At the DFT-HSE06 level, Sr₂Pb(001) surface [Pnma, No. 62] (5.0 Å film) (remark: doubtful: the run may have ended in a false, metastable or unconverged electronic or spin state) shows a computed band gap of 0.3 eV. According to DFT-PBEsol, a (112̄0) thin film of Co₂NiSi₃ (about 8 Å thick ({110} on the underlying cubic axes), with Mn for the outermost Co) has a computed band gap of 0.0 eV. At the DFT-HSE06 level, the (11-20) surface of InAlPSb [R3m] (4.2 Å film) shows a computed band gap of 2.3 eV. At the rVV10 level, Zr₄CN₃(110) surface [P4/mmm, No. 123] (11.5 Å film) shows a computed band gap of 0.0 eV. At the r2SCAN+D4+SOC level, the (100) surface of SrAg2Bi2 [P4/nmm] (7.1 Å film) shows a computed band gap of 0.0 eV. According to optPBE-vdW, Ta₃W₂Mo(112̄0) surface [P3m1, No. 156] (9.1 Å film) has a computed band gap of 0.0 eV. According to PBEsol+DMFT, Mn₃Ge₂ [R3̄m, No. 166] has a computed band gap of 0.0 eV. At the mTASK level, a nanosheet of InSbS [C2/m, No. 12] (4 layers) shows a computed band gap of 2.3 eV. At the DFT-r2SCAN level, ZnAlAsSe(112̄0) surface [R3m, No. 160] (6.0 Å film) shows a computed band gap of 1.4 eV. At the HISS level, a nanosheet of Pd₂Te₂SeS [P3m1, No. 156] (2 layers) shows a computed band gap of 0.0 eV. According to DFT-HSE06, Ba₅Ga [P4/mmm, No. 123] has a computed band gap of 0.0 eV. According to DFT-HSE06, a (001) thin film of TaPt₂ (about 10 Å thick) has a computed band gap of 0.0 eV. According to BEEF-vdW, Zr₃Rh₂NiGa₃(101̄0) surface [P6̄2m, No. 189] (18.5 Å film) has a computed band gap of 0.0 eV. According to DFT-PBEsol, FeCoNi₃(110) surface [I4mm, No. 107] (6.9 Å film) has a computed band gap of 0.0 eV. At the DFT-HSE06 level, the (100) surface of Ba6CaMg [I4/mmm] (9.5 Å film) shows a computed band gap of 0.0 eV. At the HISS level, the (100) surface of SrLa2S2F4 [I4/mmm] (8.0 Å film) shows a computed band gap of 3.9 eV. At the DFT-r2SCAN level, Hf₂VN₃(101̄0) surface [P3̄m1, No. 164] (5.4 Å film) (remark: doubtful) shows a computed band gap of 0.0 eV. Experimentally, WTe2 (1T' monolayer, Pmn21) has a band gap of 0.06 eV (monolayer, film, ARPES). At the rVV10 level, a nanosheet of WTe₂ (tungsten(IV) telluride) [P6̄m2, No. 187] (2 layers) shows a computed band gap of 1.0 eV. According to DFT-HSE06, Y₂ZrAs₃(001) surface [I4/mmm, No. 139] (16.8 Å film) has a computed band gap of 0.0 eV. At the DFT-PBEsol level, Na₃TeF [Pm3̄m, No. 221] shows a computed band gap of 2.2 eV. At the evGW0@r2SCAN level, a nanosheet of Hf₂S₃Se [Pm, No. 6] (1 layer) shows a computed band gap of 2.7 eV. At the DFT-HSE06 level, MgCu₂SiS₂Se₂ [Fmm2, No. 42] shows a computed band gap of 2.5 eV. According to HISS, Co₃Ni₂Si₅ [P4/mmm, No. 123] has a computed band gap of 0.0 eV. According to DFT (LDA), Ag₂AlTe₃(010) surface [Cc, No. 9] (13.3 Å film) has a computed band gap of 0.0 eV.